Calculated properties

| Compound | Space group | Case | Theory | Remark | Result | experimental value |
|---|---|---|---|---|---|---|
| TiSnSe₄ | P2/m | atomically thin sheet, 1 layer | PBE+D3(BJ) | - | E_form -0.6 eV atom⁻¹ | - |
| ScInN2 | P4/mmm | - | DFT (r2SCAN) | - | B_0 199 GPa | - |
| VMoGe₄(010) | P2₁/m | 5.2 Å film | DFT (PBE) | - | electron work function 4.5 eV | - |
| wurtzite AlN(101̄0) | - | 8.1 Å film | DFT (PBEsol) | - | EA 3.2 eV | AlN (wurtzite, P63mc): electron affinity = 1.9 eV (298 K) |
| WTiMoS6 | Cm | - | PBE+D3(BJ) | - | unit-cell parameter a 14.97 Å; unit-cell parameter b 3.190 Å; c 6.956 Å; volumetric mass density 5.517 g/cm³; avg. NN distance r_NN 2.391 Å; lattice parameter β (conventional cell) 109.6 degrees | - |
| beta-GaAlO₃(100) | - | 5.8 Å film | HSE06@PBE | - | EA 3.2 eV | - |
| TiMoCo₆ | P6̄m2 | - | DFT (r2SCAN) | - | density of electronic states g(E) within roughly 0.4 eV on either side of the Fermi level 0.899 states/eV per atom | - |
| NaLiSi₄N₆ | Cm | - | rSCAN | doubtful: it includes the strain energy of another functional's geometry | E_form -1.2 eV atom⁻¹ | - |
| Mg₂LaTaO₆ | R3̄ | - | RPBE | - | theoretical E_gap 4.4 eV | - |
| Ta₂NbRu₃ | P4/mmm | - | DFT (PBE) | - | lowest Γ-point phonon frequency excluding acoustic modes (imaginary reported as negative) 66.13 1/cm | - |
| Cd2P3I | C2/c | - | DFT (PBEsol) | - | unit-cell parameter a 8.216 Å; unit-cell parameter b 9.259 Å; c 7.476 Å; volumetric mass density 5.269 g/cm³; avg. NN distance r_NN 2.451 Å; lattice parameter β (conventional cell) 99.73 degrees | a = 8.255, b = 9.304, c = 7.514 Å (on the paper's own axes) |
| rhombohedral Sb | R-3m | (0001) surface, 18.4 Å film | DFT (PBEsol) | - | density of electronic states g(E) within roughly 0.2 eV on either side of the Fermi level 0.117 states/eV per atom | - |
| ZrSnSe₄ | P2/m | atomically thin sheet, 1 layer | DFT-LDA | - | E_form -0.8 eV atom⁻¹ | - |
| Hf₃TiO₈ | I4̄2m | Va_{O}⁰ defect (4-fold site), 24-atom cell, from the pure elements | DFT (PBE) | - | E_form 5.7 eV | - |
| Li2ZnGeO4 | C2/m | (010) surface, 5.8 Å film | PBE+D3 | - | theoretical min. direct gap 2.843 eV | - |
| NaLaZr₂O₆ | Imm2 | N_{O} defect (site 2 of 3), 1 in 18 | DFT (r2SCAN) | - | unit-cell parameter a 5.776 Å; unit-cell parameter b 8.177 Å; c 5.768 Å; mean distance between the dopant and its 2 nearest neighbours 2.156 Å; volumetric strain based on volume per atom 0.759 % | - |